Simulation summary

GaSb (gallium antimonide) | DFT (PBE) (remark: without LO-TO splitting) | ω<sub>max</sub>(Γ): 209 1/cm [experiment: highest zone-centre phonon 225.6 cm⁻¹ (zinc blende, Raman scattering)]
zinc-blende InAs (F-43m), -3% biaxial strain in the (001) plane | DFT (PBEsol) (remark: doubtful: the smearing may have much effect on the result; without LO-TO splitting) | ω<sub>max</sub>(Γ): 219 1/cm [experiment: unstrained InAs (zinc blende, F-43m): highest zone-centre phonon 218.7 cm⁻¹ (300 K, micro-Raman backscattering)]
PbSrZrSnO6 (F-43m) | rVV10 (remark: without LO-TO splitting) | ω<sub>max</sub>(Γ): 792 1/cm
L21 Co<sub>2</sub>CrSi | DFT-LDA (remark: without LO-TO splitting) | ω<sub>max</sub>(Γ): 331 1/cm
tetradymite-type Sb2SeTe2 (R-3m), +1.6% biaxial strain in the (0001) plane | PET-OMat-S+D3(BJ) (machine-learned potential) (remark: without LO-TO splitting) | ω<sub>max</sub>(Γ): 182 1/cm [experiment: unstrained Sb2SeTe2 (rhombohedral tetradymite-type, R-3m): highest zone-centre phonon 168 cm⁻¹ (300 K, polarised micro-Raman)]
palladium lead silicide Pd<sub>8</sub>Pb<sub>3</sub>Si (P-6m2, No. 187) | SevenNet-0 (machine-learned potential) (remark: without LO-TO splitting) | ω<sub>max</sub>(Γ): 317 1/cm
hafnium chromium nitride HfCrN<sub>2</sub> (P-3m1, No. 164) | SevenNet-l3i5 (machine-learned potential) (remark: without LO-TO splitting) | ω<sub>max</sub>(Γ): 376 1/cm
CdHgTe2 (P3m1), +2% biaxial strain in the (0001) plane | PET-OMat-S+D3(BJ) (machine-learned potential) (remark: without LO-TO splitting) | ω<sub>max</sub>(Γ): 140 1/cm
Mo<sub>2</sub>Se<sub>3</sub>Te (P3m1, No. 156), -1.5% [11-20] uniaxial strain, lateral dimensions fixed | PBE+D3(BJ) (remark: without LO-TO splitting) | ω<sub>max</sub>(Γ): 345 1/cm
K<sub>2</sub>PtSSe (Pmmm, No. 47) | DFT (PBE) (remark: without LO-TO splitting) | ω<sub>max</sub>(Γ): 324 1/cm
intermetallic MnFe (P4/mmm, No. 123) | DFT (PBEsol) (remark: doubtful; without LO-TO splitting) | ω<sub>max</sub>(Γ): 170 1/cm
barium calcium oxide BaCa<sub>3</sub>O<sub>4</sub> (C2/m, No. 12) | rigid-ion Morse (force field) (remark: without LO-TO splitting) | ω<sub>max</sub>(Γ): 527 1/cm
RbV2O5 (Pmmn) | DFT (PBEsol) (remark: without LO-TO splitting) | ω<sub>max</sub>(Γ): 1020 1/cm
sodium magnesium arsenide NaMgAs (P4/nmm, No. 129), -2.4% isotropic strain within the (001) plane | DFT (PBE) (remark: without LO-TO splitting) | ω<sub>max</sub>(Γ): 316 1/cm
cadmium lead sulfide CdPbS<sub>2</sub> (P3m1, No. 156) | PBE+D3(BJ) (remark: without LO-TO splitting) | ω<sub>max</sub>(Γ): 270 1/cm
scandium indium nitride ScInN<sub>2</sub> (R-3m, No. 166), pressure: 4 GPa | PET-MAD-S 1.6+D3(BJ) (machine-learned potential) (remark: without LO-TO splitting) | ω<sub>max</sub>(Γ): 633 1/cm
Sr3LaSi8 (R32) | DFT (PBEsol) (remark: without LO-TO splitting) | ω<sub>max</sub>(Γ): 433 1/cm
Lu2TaPO8 (Cm) | SevenNet-l3i5 (machine-learned potential) (remark: without LO-TO splitting) | ω<sub>max</sub>(Γ): 931 1/cm
SnO<sub>2</sub> (tin dioxide) (P3<sub>1</sub>21, No. 152) | DFT (PBEsol) (remark: without LO-TO splitting) | ω<sub>max</sub>(Γ): 752 1/cm [experiment: SnO2 (rutile (cassiterite), P42/mnm): highest zone-centre phonon 773 cm⁻¹ (Raman)]
Al<sub>2</sub>AsP (R3m, No. 160) | PET-OMat-S (machine-learned potential) (remark: without LO-TO splitting) | ω<sub>max</sub>(Γ): 408 1/cm
C<sub>2</sub>N<sub>3</sub>Ta<sub>5</sub> (R-3m, No. 166) | PET-OMat-S (machine-learned potential) (remark: without LO-TO splitting) | ω<sub>max</sub>(Γ): 677 1/cm
intermetallic KCo<sub>2</sub>Al<sub>9</sub> (P6/mmm, No. 191) | DFT-LDA (remark: without LO-TO splitting) | ω<sub>max</sub>(Γ): 464 1/cm
Al<sub>2</sub>B<sub>2</sub>N<sub>3</sub>Sb (Cm, No. 8) | PET-OMat-S (machine-learned potential) (remark: without LO-TO splitting) | ω<sub>max</sub>(Γ): 1103 1/cm
1T-SnSe2 (P-3m1) | revPBE+D3(BJ) (remark: without LO-TO splitting) | ω<sub>max</sub>(Γ): 242 1/cm
InGaAl₂O₆ (Cm) | DFT (PBEsol) (remark: without LO-TO splitting) | ω<sub>max</sub>(Γ): 766 1/cm
cubic perovskite NbO<sub>3</sub>Sr, -1.5% [110] uniaxial strain | DFT (PBE) (remark: without LO-TO splitting) | ω<sub>max</sub>(Γ): 599 1/cm
CuAu-ordered AlGaN2 (P-4m2), +2% biaxial strain in the (001) plane | PET-MAD-S 1.6+D3(BJ) (machine-learned potential) (remark: without LO-TO splitting) | ω<sub>max</sub>(Γ): 680 1/cm
WTe<sub>2</sub> (tungsten ditelluride), nanosheet, uniaxial strain of +1.6% in the sheet plane, transverse to the shortest primitive vector | DFT (PBE) (remark: without LO-TO splitting) | ω<sub>max</sub>(Γ): 235 1/cm
indium gallium oxide InGaO<sub>3</sub> (R3c, No. 161), -3% isotropic strain within the (0001) plane | DFT (PBEsol) (remark: without LO-TO splitting) | ω<sub>max</sub>(Γ): 671 1/cm
rock-salt zinc oxide (Fm-3m, No. 225) | DFT (PBE) (remark: without LO-TO splitting) | ω<sub>max</sub>(Γ): 210 1/cm [experiment: ZnO (P63mc): highest zone-centre phonon 551.7 cm⁻¹ (single crystal, 10 K, inelastic neutron scattering)]
HfZr3S8 (P-43m) | MACE-MPA-0 (machine-learned potential) (remark: without LO-TO splitting) | ω<sub>max</sub>(Γ): 352 1/cm
ZrGeTe (P4/nmm), +1.2% uniaxial strain along [001] | r²SCAN+rVV10 (remark: without LO-TO splitting) | ω<sub>max</sub>(Γ): 237 1/cm